Simulation summary

Within DFT-PBEsol, Ti2Ru5 in R-3m (remark: doubtful: it relaxed to a cell whose proportions differ from the given one's by over 8%) is found to have a computed band gap of 0.0 eV.
rhombohedral ZnTe in #160 was studied in DFT-HSE06, where its elastic constant C33 equals 93.81 GPa, its elastic constant C44 equals 20.32 GPa, its Poisson's ratio (Hill average) equals 0.283, its longitudinal speed of sound in a polycrystal equals 3.790 km/s, its transverse speed of sound in a polycrystal equals 2.083 km/s and its elastic Debye temperature equals 225.0 K. Measurements on ZnTe (F-43m) find a Poisson's ratio of 0.31, a longitudinal speed of sound of 3.8 km/s (298 K) and a Debye temperature of 225 K (from low-temperature elastic constants, on a single crystal).
Cu2HgSiSe4 in Pmn21 was studied in DFT-r2SCAN, where its formation energy equals -0.4 eV per atom.
Within M06-HF, orthorhombic RbAu₂As in #63 (on the lattice of CsAu2As) is found to have a computed band gap of 5.6 eV.
tetragonal Sr₂Zn₃GaSn₄ in #115 was studied in DFT-PBEsol, where its formation energy equals -0.4 eV per atom.
Within DFT-PBEsol, orthorhombic Mn₄Fe₂GaSn in #47 is found to have a density of 8.678 g/cm³, a mean distance to the nearest neighbour of 2.524 Å, a lattice constant a of 3.586 Å, a lattice constant b of 3.780 Å, a lattice constant c of 7.337 Å and a mean distance from the Sn site to its 12 nearest neighbours of 2.648 Å.
trigonal NbPt₃S₈ in #164 was studied in GFN1-xTB (tight binding) (remark: doubtful: it relaxed to a cell whose proportions differ from the given one's by over 8%), where its volume equals 16 Å³ per atom.
Within SCAN, WC in P4/nmm is found to have a density of states within about 0.2 eV of the Fermi level of 0.449 states/eV per atom and a mean Fermi velocity of 7.416 10⁵ m/s.
Nb5Ir in C2/m was studied in DFT-r2SCAN, where its volume equals 17 Å³ per atom.
Within DFT (LDA), SeOI2 in P21/m (on the lattice of SOI2) is found to have a computed smallest direct gap of 1.177 eV.
tetragonal Y₂PtZn in #123 was studied in SevenNet-l3i5 (machine-learned potential), where its elastic constant C44 equals 24.15 GPa, its Poisson's ratio (Hill average) equals 0.376, its longitudinal speed of sound in a polycrystal equals 3.719 km/s, its transverse speed of sound in a polycrystal equals 1.656 km/s and its elastic Debye temperature equals 197.3 K.
Within DFT-PBEsol, orthorhombic Sr₂C₃ in #58 (remark: doubtful) is found to have a hole mass (harmonic mean over directions) of 1.510 m_e.
Within DFT-HSE06, rhombohedral GaB₄AsSb₄ in #160 is found to have a computed band gap of 1.1 eV.
Within DFT-HSE06, orthorhombic Li₃PSe₄ in #31 is found to have a formation energy of -0.9 eV per atom.
Within DFT-PBEsol, C15 ZrFe₂ in #227 is found to have a magnetic moment of 1.0 μB per atom. In experiments on it, the saturation moment per atom is 1.07 μB (C15, 4.2 K).
cubic TiMnCoSn in #216 was studied in DFT-PBEsol, where its lowest optical phonon at the zone centre (negative if imaginary) equals 226.3 cm⁻¹.
tetragonal rutile VO₂ was studied in DFT-r2SCAN, where its lattice constant a equals 4.545 Å, its lattice constant c equals 2.836 Å, its density equals 4.702 g/cm³, its mean distance to the nearest neighbour equals 1.913 Å, its shortest distance from O to its first shell of neighbours equals 1.913 Å and its longest distance from O to its first shell of neighbours equals 1.929 Å. As measured, VO2 (P42/mnm) has a = 4.55 Å (C4 (rutile) type) and a density of 4.65 g/cm³ (tetragonal, theoretical density).
rhombohedral Li₃VS₃Te in #160 was studied in DFT-r2SCAN, where its elastic Debye temperature equals 177.2 K.
Within PET-OMat-S (machine-learned potential), trigonal NaGeBiTe₃ in #156 (+2% uniaxial strain along [0001]) is found to have a volume of 32 Å³ per atom.
trigonal Fr₂ZrH₆ in #164 was studied in DFT-r2SCAN, where its elastic constant C13 equals 7.23 GPa, its elastic constant C33 equals 15.68 GPa, its elastic constant C44 equals 9.12 GPa, its Poisson's ratio (Hill average) equals 0.236, its longitudinal speed of sound in a polycrystal equals 2.241 km/s and its transverse speed of sound in a polycrystal equals 1.318 km/s.
Within DFT (LDA), monoclinic TaSn₂S₄Se₂ in #12 (remark: doubtful: it includes the strain energy of another functional's geometry) is found to have a formation energy of -0.6 eV per atom.
Within DFT-r2SCAN, orthorhombic Ca₃Y in #65 (at 2 GPa) is found to have a volume of 37 Å³ per atom.
trigonal Ru₂AgCu₅ in #156 (-1.5% uniaxial strain along [0001]) was studied in MS-B86bl, where its computed band gap equals 0.0 eV.
Within DFT-PBEsol, VFeGaC in P-3m1 is found to have a volume of 11 Å³ per atom.
Cr4SbP7 in P1 (at 5 GPa) was studied in DFT-PBEsol, where its density of states within about 0.4 eV of the Fermi level equals 0.414 states/eV per atom.
Within DFT-PBEsol, orthorhombic CrPt₃As₂ in #72 (remark: not the ground state) is found to have a lowest optical phonon at the zone centre (negative if imaginary) of -26.99 cm⁻¹.
Within rev-vdW-DF2, hexagonal Hf₆HgBi₂ in #189 is found to have a computed band gap of 0.0 eV.
Within DFT-PBEsol, orthorhombic Mg₂Hg₃SeSTe₃ in #20 is found to have an electron effective mass of 0.05 electron masses.
Ti3Ru4Ir2Al3 in P-3m1 was studied in MACE-MPA-0 (machine-learned potential), where its volume equals 14 Å³ per atom.
Within DFT-r2SCAN, hexagonal MgIn₂N in #194 is found to have a volume of 18 Å³ per atom.
Within SCAN, cubic W₃Pt in #223 (remark: doubtful: it includes the strain energy of another functional's geometry) is found to have a formation energy of -0.1 eV per atom.
Within DFT-HSE06, monoclinic Ag₄Fe₂Sn₂Se₇S in #6 (at 4 GPa) is found to have a magnetic moment of 0.0 μB per atom.